InGa3 [I4/mmm], (100) surface, 4.1 Å film by HSE06 hybrid DFT → calculated band gap 0.00 eV
Mg3ScNi4 [P4/mmm] by HSE06 hybrid DFT → calculated band gap 0.00 eV
YScCu2Ga2(11-20) [P-3m1], 8.5 Å thin film by optB88-vdW → calculated band gap 0.00 eV
SrMgPtGa2 [Imm2] by HSE03 → calculated band gap 0.00 eV
PtAl4Ge(101) [P4/mmm], 3.4 Å thin film by HISS+SOC → calculated band gap 0.00 eV
BaCaZn [P4/nmm], (101) surface, 11.1 Å film by HSEsol → calculated band gap 0.00 eV
Hf2Zr2S5Te3 [Pm], freestanding sheet, 3-layer-thick film by HSE06+D3(BJ) → calculated band gap 0.00 eV
Zr4NbZn5 [P4/mmm] by HSE06 hybrid DFT → calculated band gap 0.00 eV
BaSrCu2O8 [P1] by GGA-PBEsol (remark: doubtful: it relaxed to a cell whose proportions differ from the given one's by over 8%) → calculated band gap 0.68 eV
Ti3MoIr2(100) [Cmmm], 10.9 Å thin film by GGA-PBEsol → calculated band gap 0.00 eV
YBiO3 [R-3] by MS1 → calculated band gap 3.07 eV; vs lab value: YBiO3 (defective fluorite-type cubic, Fm-3m): smallest direct gap = 3.6 eV (film, spectroscopic ellipsometry and optical transmission)
In2Al2GaAs4Sb [Imm2] by HSE06 hybrid DFT → calculated band gap 1.28 eV